At the DFT-PBE level, Fe3Co2Pd (P4/mmm) (constrained to the Fe3Co2Ni lattice) shows a net spin moment of 1.99 Bohr magnetons per atom.
According to optB88-vdW, Ge2Sc2Te5 (Cm) has an average volume per atom of 30.0 Å³/atom.
At the HSE06@PBE level, CaSrHf2O6 (P4/mmm) shows a calculated band gap of 5.58 eV.
At the MACE-MPA-0 (machine-learned potential) level, Si5Ge7 (Cm) shows an E_form of 0.01 eV atom⁻¹.
According to DFT-PBEsol, MoPb2 (I4/mmm) has an average volume per atom of 21.5 Å³/atom.
According to PBE+U, K3HoV2O8 (P-3m1) has an E_form of -2.74 eV atom⁻¹.
At the DFT (LDA) level, ordered Ta0.5Nb0.5C (R-3m) ((0001) plane strained biaxially by -1.5%) shows a unit cell dimension a of 3.083 Å, a lattice parameter c of 15.53 Å, a density ρ of 11.61 g/cm^3, an average distance from each atom to its closest neighbor of 2.196 Å, a minimum first-shell distance around Ta of 2.192 Å and a longest Ta bond length in the first coordination shell of 2.192 Å.
At the DFT-r2SCAN level, In2AlN2As (P3m1) shows an average DOS within approximately ±0.2 eV of the Fermi level of 0.179 states/eV per atom.
At the DFT (LDA) level, Ni3Sn2Bi2 (C2/m) ((001) plane strained biaxially by +4.5%) (remark: doubtful: the cell's symmetry or starting geometry may have kept it from a lower structure) shows an average DOS within approximately ±0.2 eV of the Fermi level of 0.535 states/eV per atom.
At the Tersoff (force field) level, ordered Ge0.25Si0.75 (P3m1) ((10-10) plane strained biaxially by +2%) shows an E_strained − E_unstrained of 9.443 meV per atom and an average in-plane stress (tensile positive) of 3.569 GPa.
According to SevenNet-l3i5+D3(BJ) (machine-learned potential), ordered AlP0.5Sb0.5 (R3m) (under 8 GPa pressure) has an average volume per atom of 21.9 Å³/atom.
At the DFT-PBE level, Na2FBr (Pmmn) ((100) plane strained biaxially by -2.4%) shows a unit cell dimension a of 3.725 Å, a lattice constant b of 5.547 Å, a lattice parameter c of 7.563 Å, a density ρ of 3.079 g/cm^3, an average distance from each atom to its closest neighbor of 2.489 Å and a minimum first-shell distance around Na of 2.342 Å.
At the DFT-PBEsol level, NbZr3O8 (R-3m) shows an E_form of -3.22 eV atom⁻¹.
At the PW91+SOC level, MgCuAsBr (P4/mmm) shows an average DOS within approximately ±0.2 eV of the Fermi level of 0.597 states/eV per atom and a ⟨vF⟩ of 4.341 10⁵ m/s.
At the GFN1-xTB (tight binding) level, cubic TiO2 (Fm-3m) shows a calculated band gap of 0.44 eV. In the lab, TiO2 (tetragonal) shows a band gap of 3.05 eV.
According to DFT-HSE06, TaNbO5 (Immm) has a calculated band gap of 3.18 eV.
At the DFT-r2SCAN level, Mg2HgZnO4 (P4/mmm) (+1.5% biaxial strain in the (100) plane, other dimensions held) shows an average distance from each atom to its closest neighbor of 2.240 Å, a minimum first-shell distance around Mg of 2.240 Å and a longest Mg bond length in the first coordination shell of 2.274 Å.
At the DFT-HSE06 level, LaScO3 (P3m1) shows a calculated band gap of 5.13 eV. Experiment gives LaScO3 (Pnma) a band gap of 6.0 eV (onset of optical conductivity).
According to DFT (LDA), BiSb (R3m) has a polycrystalline shear modulus in the Voigt-Reuss-Hill approximation of 23.75 GPa, a VRH-averaged elastic modulus E of 59.94 GPa and an E − E(P21/m) of -10.21 meV per atom.
At the DFT-PBEsol level, GeTeO4 (Cmmm) shows a hole effective mass mh* harmonically averaged over directions of 0.554 mₑ.
At the DFT-PBEsol level, ordered NaTa0.5Nb0.5O3 (R3) shows a polycrystalline shear modulus in the Voigt-Reuss-Hill approximation of 40.82 GPa, a VRH-averaged elastic modulus E of 105.4 GPa, a C11 of 211.4 GPa, a C12 of 104.4 GPa and a C13 of 31.01 GPa.
At the DFT-PBE level, CdSe (Fm-3m) (remark: doubtful) shows an average DOS within approximately ±0.2 eV of the Fermi level of 0.172 states/eV per atom.
According to DFT (LDA), GeHfO3 (Amm2) (at 6 GPa) has a calculated band gap of 2.42 eV.
According to DFT (LDA), Mo2PtAg (Pmm2) has an E_form of 0.06 eV atom⁻¹.
At the DFT-PBEsol level, Ta5NbN6 (R3) (under 9 GPa pressure) shows a unit cell dimension a of 5.336 Å, a lattice parameter c of 18.08 Å, a density ρ of 12.08 g/cm^3, an average distance from each atom to its closest neighbor of 1.952 Å, a minimum first-shell distance around N of 1.951 Å and a longest N bond length in the first coordination shell of 2.091 Å.
At the DFT-PBE level, NaAuO2 (C2/m) shows an average volume per atom of 14.2 Å³/atom.
According to DFT-PBEsol, ZrO2 (P42/nmc) ([001] axis strained by +2.4%, remaining dimensions unchanged) has a calculated band gap of 4.06 eV. Experimentally, unstrained ZrO2 (tetragonal, P42/nmc) has a band gap of 5.8 eV.
At the revTPSS level, a two-dimensional crystal of ordered W0.5Mo0.5O3 (uniaxial Δa/a0 = +0.5%, with a the shortest lattice vector) shows an average electron effective mass of 0.52 mₑ.
According to DFT (LDA), cubic BaTiO3 (Pm-3m) (uniaxial strain ∥ [001]: +2%) has a density ρ of 6.212 g/cm^3, an average distance from each atom to its closest neighbor of 2.139 Å, a minimum first-shell distance around Ba of 2.781 Å, a longest Ba bond length in the first coordination shell of 2.816 Å and a mean lateral strain ε_lat of -0.491 %. Measurements on unstrained BaTiO3 (cubic, Pm-3m) find a density of 6.02 g/cm³.
According to PET-OMAD-S (machine-learned potential), GaAl2PAs2 (I-4m2) ((001) plane strained biaxially by +1%) (remark: without LO-TO splitting) has a highest phonon wavenumber at q = 0 (without LO–TO splitting) of 403 cm⁻¹.
At the GFN1-xTB (tight binding) level, β-Si3N4 (P63/m) (+3% uniaxial strain along [11-20]) shows an E_strained − E_unstrained of 7.393 meV per atom and a uniaxial stress (tension positive) of 7.088 GPa.
At the SevenNet-l3i5 (machine-learned potential) level, PbCdS2 (R-3m) shows an average volume per atom of 23.8 Å³/atom.